Li2TlGaTe4 in I-4, no. 82
functional: DFT-r2SCAN
lowest ω_opt(Γ) (< 0 if imaginary): 41.03 cm^-1
average high-frequency dielectric constant: 7.736
isotropically averaged refractive index n(λ → ∞): 2.781

MoPt2-type VPt2, +2% (001) biaxial strain
functional: DFT-HSE06
V/N: 14.5 A^3/atom
experiment: unstrained VPt2 (Immm): volume = 14.39 Å³/atom (diffraction)

Ga4As2BiP in I-4, -0.8% biaxial strain in the (110) plane
functional: GFN1-xTB (tight binding)
lowest ω_opt(Γ) (< 0 if imaginary): 46.37 cm^-1

YInN2 in I41/amd
functional: PET-OMAD-S+D3(BJ) (machine-learned potential)
remark: without LO-TO splitting
highest-frequency Γ mode without LO–TO splitting: 512 cm^-1

Pb4SSe3 in P4/mmm
functional: HSEsol
calculated direct band gap: 0.657 eV

Ca2CdO3 in P-3m1, no. 164
functional: r2SCAN+D4
calculated E_gap: 3.05 eV

Ba4Po3S in Pm-3m
functional: PET-MAD-S 1.6 (machine-learned potential)
bulk modulus: 31 GPa

NaBiHf2O6 in R3
functional: DFT-r2SCAN
lowest ω_opt(Γ) (< 0 if imaginary): 100.5 cm^-1

YRu in P63/mmc, no. 194
functional: optPBE-vdW
V/N: 23.2 A^3/atom

ordered BiTe0.5S1.5 in P1, no. 1
functional: DFT-PBEsol
Debye temperature ΘD from the average sound velocity: 123.4 K

HfNb5C3N3 in P3m1
functional: DFT-HSE06
remark: doubtful: it includes the strain energy of another functional's geometry
ΔHf: -0.95 eV/atom

CsClF in I4/mmm, no. 139
functional: DFT-PBEsol
remark: doubtful
hole eff. mass (directional harmonic avg.): 4.386 m_0

Hg5Zn2Se7 in I-4m2
functional: DFT-r2SCAN
D_calc: 7.290 g/cc
mean nearest-neighbour distance: 2.588 angstrom
a-axis lattice constant: 4.242 angstrom
unit cell dimension c: 42.70 angstrom
average distance from the Se site to its 4 nearest neighbors: 2.615 angstrom

SrMn2P2 in Fmmm, no. 69
functional: PBEsol+SOC
density of states within about 0.4 eV of the Fermi energy: 0.715 states/eV per atom
largest single-site spin moment (m_max): 1.419 μ_B
maximum magnitude of the site-projected orbital moment: 0.021 μ_B

ordered In0.5Al0.5P in I-42d, no. 122, -1.5% (001) biaxial strain
functional: DFT-r2SCAN
lowest ω_opt(Γ) (< 0 if imaginary): 84.41 cm^-1

Sr2Al3 in Fdd2
functional: DFT-r2SCAN
D_calc: 3.041 g/cc
mean nearest-neighbour distance: 2.957 angstrom
a-axis lattice constant: 10.53 angstrom
unit cell dimension b: 16.48 angstrom
unit cell dimension c: 6.452 angstrom
average distance from the Sr site to its 15 nearest neighbors: 3.672 angstrom

BaMgSi3 in I-4m2, no. 119
functional: DFT-HSE06
calculated E_gap: 0.00 eV

MgIn2SnN4 in I-42m, no. 121
functional: evGW0@r2SCAN
calculated direct band gap: 1.119 eV

Ba2SrRuO6 in I4/m, no. 87, -1% (001) biaxial strain
functional: PET-OMat-S (machine-learned potential)
remark: not the ground state
V/N: 15.8 A^3/atom

LaYAuGe in Amm2, no. 38
functional: DFT-HSE06
isotropic aggregate VS: 2.152 km/s
Debye temperature ΘD from the average sound velocity: 240.9 K

Bi4Te4I3Cl in Cm
functional: r2SCAN+D3(BJ)
lowest ω_opt(Γ) (< 0 if imaginary): 15.88 cm^-1

IrAsTe in Pmn21
functional: DFT-PBEsol
remark: without LO-TO splitting
highest-frequency Γ mode without LO–TO splitting: 270 cm^-1

Sr3In2As4 in C2/m
functional: DFT-PBEsol
a-axis lattice constant: 14.45 angstrom
unit cell dimension b: 4.337 angstrom
unit cell dimension c: 10.86 angstrom
D_calc: 4.975 g/cc
mean nearest-neighbour distance: 2.762 angstrom
lattice angle β of the conventional cell: 129.0 deg

NbVCN in P-6m2, no. 187
functional: PET-OMat-S (machine-learned potential)
Voigt–Reuss–Hill shear modulus: 150.3 GPa
isotropic Young's modulus in the Voigt–Reuss–Hill (VRH) scheme: 381.4 GPa
c11: 426.6 GPa
c12: 121.8 GPa
c13: 223.5 GPa
c33: 553.1 GPa

InAsO4 in Cmcm
functional: DD-PBE0
calculated E_gap: 4.75 eV

AuCuZnAl in F-43m, no. 216
functional: r2SCAN+rVV10
density of states within about 0.2 eV of the Fermi energy: 0.174 states/eV per atom
Fermi velocity averaged over the Fermi surface: 14.79 10⁵ m/s

Ag6AsPS8 in Pm, no. 6, ε_[100] = -0.8%, uniaxial
functional: DFT-HSE06
lowest ω_opt(Γ) (< 0 if imaginary): 28.97 cm^-1

ordered LuW0.5Mo0.5 in P4mm, no. 99
functional: PET-OMat-S (machine-learned potential)
Voigt–Reuss–Hill shear modulus: 32.82 GPa
isotropic Young's modulus in the Voigt–Reuss–Hill (VRH) scheme: 85.72 GPa
c11: 186.9 GPa
c12: 48.61 GPa
c13: 38.58 GPa
c33: 85.52 GPa

MgZn2S2Se in I-4m2, +2.25% shear strain between [110] and [001]
functional: DFT-r2SCAN
average lattice thermal conductivity at room temperature: 11.97 W/m-K
κL perpendicular to c at room temperature: 13.06 W/m-K
mean phonon thermal conductivity κph at room temperature, excluding phonon-isotope scattering: 12.38 W/m-K

langasite-type Ca3Ga3Si2NbO14
functional: DFT-r2SCAN
V/N: 12.3 A^3/atom

HfTiZnGa in I-4m2
functional: r2SCAN+SOC
V/N: 16.6 A^3/atom

CoGaAl2 in Cmcm, no. 63
functional: DFT-PBEsol
remark: without LO-TO splitting
highest-frequency Γ mode without LO–TO splitting: 408 cm^-1